Y₂BaSi₃O₁₀ in P2₁/m by r²SCAN => static εr 10.0
ScNi₂SbO₆ in R3 by PBEsol+U => static εr 12.9
PtMnSbO₆ in Pc by r²SCAN+U (remark: without LO-TO splitting) => ω_max(Γ) 773 1/cm
B-type yttrium oxide, negative charge carriers (e⁻) by HSE06 with spin–orbit coupling => absolute Seebeck coefficient S(T = 600 K) at doping level N = 1e+18 cm⁻³ -606 μV/K, absolute Seebeck coefficient S(T = 600 K) at doping level N = 1e+19 cm⁻³ -408 μV/K, absolute Seebeck coefficient S(T = 600 K) at doping level N = 1e+20 cm⁻³ -220 μV/K, absolute Seebeck coefficient S(T = 600 K) at doping level N = 1e+21 cm⁻³ -83 μV/K
zinc azide in P2₁/c, negative charge carriers (e⁻) by r²SCAN with spin–orbit coupling (remark: The electrons are so heavy that they may hop rather than move in bands, which the calculation assumes) => (S²σ/τ)_max at room temperature 8.1 ×10¹⁰ W/(m K² s), (S²σ/τ)_max at T = 600 K 11 ×10¹⁰ W/(m K² s), (S²σ/τ)_max at T = 900 K 14 ×10¹⁰ W/(m K² s)
Sr₅As₄ (strontium arsenide) in Cmce, negative charge carriers (e⁻) by r²SCAN with spin–orbit coupling (remark: The undoped crystal's own electrons and holes change the coefficient by 10 μV/K or more up to 10¹⁸ per cm³ at 600 K and up to 10¹⁹ at 900 K, and the second set's often at heavier doping and lower temperature too. Those values hang on the gap, and on giving electrons and holes the same relaxation time. r2SCAN usually makes a gap too narrow. HSE06 gives these bands a gap of 1.03 eV) => (S²σ/τ)_max at room temperature 30 ×10¹⁰ W/(m K² s), (S²σ/τ)_max at T = 600 K 49 ×10¹⁰ W/(m K² s), (S²σ/τ)_max at T = 900 K 56 ×10¹⁰ W/(m K² s)
CaInAlS4 in Cmcm, at 300 K by r²SCAN => median speed of the phonons responsible for heat conduction along the hardest heat-flow direction 2.1 km s⁻¹, median lifetime of the phonons responsible for heat conduction along the hardest heat-flow direction 14 ps
CuHg₂AlSe₄ (copper mercury aluminum selenide) in I4̄ by r²SCAN with spin–orbit coupling (remark: The undoped crystal's own electrons and holes change the coefficient by 10 μV/K or more up to 10¹⁸ per cm³ at 300 K, up to 10¹⁹ at 600 K and up to 10²⁰ at 900 K, and the second set's often at heavier doping and lower temperature too. Those values, of which some even have their sign reversed, hang on the gap, and on giving electrons and holes the same relaxation time. r2SCAN usually makes a gap too narrow. HSE06 gives these bands a gap of 0.82 eV) => Seebeck coefficient Sa of the undoped material at room temperature -196 μV/K, Seebeck coefficient Sa of the undoped material at 600 K -114 μV/K, Seebeck coefficient Sa of the undoped material at 900 K -91 μV/K, Seebeck coefficient along c at zero doping and T = 300 K -192 μV/K, Seebeck coefficient along c at zero doping and T = 600 K -110 μV/K, Seebeck coefficient along c at zero doping and T = 900 K -87 μV/K
CuAlGeTe4 in I-4, at 300 K by r²SCAN+rVV10 => κL along a 5.5 W/m-K, lattice thermal conductivity along the b axis 5.5 W/m-K, lattice thermal conductivity κl in the c direction 5.0 W/m-K
grattarolaite (Fe₃O₇P), 600 K by r²SCAN+U => frequency at 50% cumulative lattice thermal conductivity 76 1/cm, frequency at 90% cumulative lattice thermal conductivity 262 1/cm
K₂LiVO₄ (potassium lithium vanadium oxide) in C2/m, negative charge carriers (e⁻) by HSE06 with spin–orbit coupling (remark: The electrons are so heavy that they may hop rather than move in bands, which the calculation assumes) => absolute Seebeck coefficient S(T = 600 K) at doping level N = 1e+18 cm⁻³ -822 μV/K, absolute Seebeck coefficient S(T = 600 K) at doping level N = 1e+19 cm⁻³ -623 μV/K, absolute Seebeck coefficient S(T = 600 K) at doping level N = 1e+20 cm⁻³ -425 μV/K, absolute Seebeck coefficient S(T = 600 K) at doping level N = 1e+21 cm⁻³ -228 μV/K
LaMgON in Pca21 by r²SCAN (remark: signs depend on the cell's orientation) => purely electronic Pockels coefficient r13 0.49 pm/V, purely electronic Pockels coefficient r51 0.50 pm/V, purely electronic Pockels coefficient r33 1.20 pm/V, purely electronic Pockels coefficient r23 0.03 pm/V, purely electronic Pockels coefficient r42 0.02 pm/V
ZnGeSe₂ in P3m1 by r²SCAN+rVV10 => average Zn vibrational frequency ωav 144 1/cm, average Ge vibrational frequency ωav 120 1/cm, average Se vibrational frequency ωav 139 1/cm
CuAuSe₄ (copper gold selenide) in P2₁/m by r²SCAN => enthalpy of formation -0.12 eV per atom
LiIrSn4 in I4/mcm by HSE06 with spin–orbit coupling => intrinsic electrical conductivity divided by the relaxation time at room temperature 120 ×10¹⁸ per Ω m s, intrinsic electrical conductivity divided by the relaxation time at 600 K 140 ×10¹⁸ per Ω m s, intrinsic electrical conductivity divided by the relaxation time at 900 K 150 ×10¹⁸ per Ω m s
Ruddlesden-Popper rubidium tetrachlorocadmate by r²SCAN+rVV10 => hull distance 16 meV per atom, E_coh 3.13 eV per atom, calculated density 3.28 g/cm3
57R-silicon carbide in R3m, hole transport by r²SCAN with spin–orbit coupling => absolute Seebeck coefficient S(T = 900 K) at doping level N = 1e+18 cm⁻³ 752 μV/K, absolute Seebeck coefficient S(T = 900 K) at doping level N = 1e+19 cm⁻³ 554 μV/K, absolute Seebeck coefficient S(T = 900 K) at doping level N = 1e+20 cm⁻³ 357 μV/K, absolute Seebeck coefficient S(T = 900 K) at doping level N = 1e+21 cm⁻³ 168 μV/K
CsTmS2 in R-3m by r²SCAN and r²SCAN+rVV10 => electronic contribution to the dielectric constant 4.66, phonon contribution to the static permittivity 6.69, n 2.16, birefringence δ 0.117, below-bandgap Fresnel reflectance 0.135, electronic polarizability αe 14.5 Å³ per formula unit
C₂H₆N₄NaO₄P in C2/c by r²SCAN and r²SCAN+rVV10 => electronic contribution to the dielectric constant 2.49, n 1.58, birefringence δ 0.082, below-bandgap Fresnel reflectance 0.050, electronic polarizability αe 13.4 Å³ per formula unit, wavenumber of the highest-lying longitudinal polar phonon 3562 1/cm
Ba₄ZrTi₃O₁₂ (barium zirconium titanium oxide) in R3̄m by r²SCAN (remark: has imaginary modes) => electronic contribution to the dielectric constant 4.75, n 2.18, birefringence δ 0.082, below-bandgap Fresnel reflectance 0.138, electronic polarizability αe 37.5 Å³ per formula unit, wavenumber of the highest-lying longitudinal polar phonon 785 1/cm
NiAs-type SnPt by r²SCAN => total e–ph coupling constant 0.37, Σλ_ν/λ for the three lowest phonon branches (ν = 1–3) 51 %, SC transition temperature (Tc) 0.00 K, Tc^aniso 0.12 K, γ (with electron-phonon mass enhancement) 2.2 mJ/(K² mol of formula units), spin-summed density of states at the Fermi energy 0.34 per eV per atom [experiment: superconducting temperature = 0.37 K (B8_1)]
TlGeS₂ in Pnma by r²SCAN and r²SCAN+rVV10 => wavenumber of the highest-lying longitudinal polar phonon 433 1/cm
ZnTa2O6 in P321, at 600 K by r²SCAN => κL along a 2.7 W/m-K, lattice thermal conductivity along the b axis 2.7 W/m-K, lattice thermal conductivity κl in the c direction 3.4 W/m-K
ScGaO₃ (scandium gallium oxide) in R3̄ by r²SCAN => rms atomic displacement of scandium per Cartesian direction at 298 K 0.064 Å, rms atomic displacement of gallium per Cartesian direction at 298 K 0.062 Å, rms atomic displacement of oxygen per Cartesian direction at 298 K 0.070 Å
MgZrRhAl in F-43m by r²SCAN => static εr 39.0
FePt₄ intermetallic in I4/m by GGA-PBEsol => ρ (I ∥ a) at room temperature 34 μΩ-cm, ρ (I ∥ c) at room temperature 36 μΩ-cm [experiment: FePt4 (alloy, Fm-3m): resistivity = 107 μΩ cm (295 K, dc four-probe)]
Ca₂Au₆Ge₃ (calcium gold germanide) in P6̄2m by PBEsol with spin–orbit coupling => Tc assuming an effective Coulomb repulsion μ* of 0.10 2.2 K, Tc assuming an effective Coulomb repulsion μ* of 0.16 1.1 K
Ag₂MgSnS₄ (silver magnesium tin sulfide) in I4̄ by r²SCAN => hole Fröhlich mass 0.91 m_0, electron Fröhlich mass 0.21 m_0
KH4F5 in I41/a by r²SCAN => root mean square atomic displacement (K, ∥ c, 298 K) 0.171 Å, u_rms,⊥c(K, 298 K) 0.180 Å, root mean square atomic displacement (H, ∥ c, 298 K) 0.221 Å, u_rms,⊥c(H, 298 K) 0.216 Å, root mean square atomic displacement (F, ∥ c, 298 K) 0.210 Å, u_rms,⊥c(F, 298 K) 0.215 Å
Co₂MnSe₄ (cobalt manganese selenide) in Fd3̄m, 600 K by r²SCAN => frequency at 50% cumulative lattice thermal conductivity 52 1/cm, frequency at 90% cumulative lattice thermal conductivity 130 1/cm
CuInHfS₄ (copper indium hafnium sulfide) in Imma by r²SCAN with spin–orbit coupling (remark: The undoped crystal's own electrons and holes change the coefficient by 10 μV/K or more up to 10¹⁸ per cm³ at 600 K and up to 10¹⁹ at 900 K, and the second set's often at heavier doping and lower temperature too. Those values, of which some even have their sign reversed, hang on the gap, and on giving electrons and holes the same relaxation time. r2SCAN usually makes a gap too narrow. HSE06 gives these bands a gap of 1.29 eV) => Seebeck coefficient Sa of the undoped material at room temperature -238 μV/K, Seebeck coefficient Sa of the undoped material at 600 K -171 μV/K, Seebeck coefficient Sa of the undoped material at 900 K -155 μV/K, b-axis Seebeck coefficient αb (undoped, T = 300 K) -669 μV/K, b-axis Seebeck coefficient αb (undoped, T = 600 K) -297 μV/K, b-axis Seebeck coefficient αb (undoped, T = 900 K) -208 μV/K
orthorhombic potassium thiocyanate by r²SCAN => avg. on-site spring constant k of K 27 N/m, avg. on-site spring constant k of C 744 N/m, avg. on-site spring constant k of N 561 N/m, avg. on-site spring constant k of S 219 N/m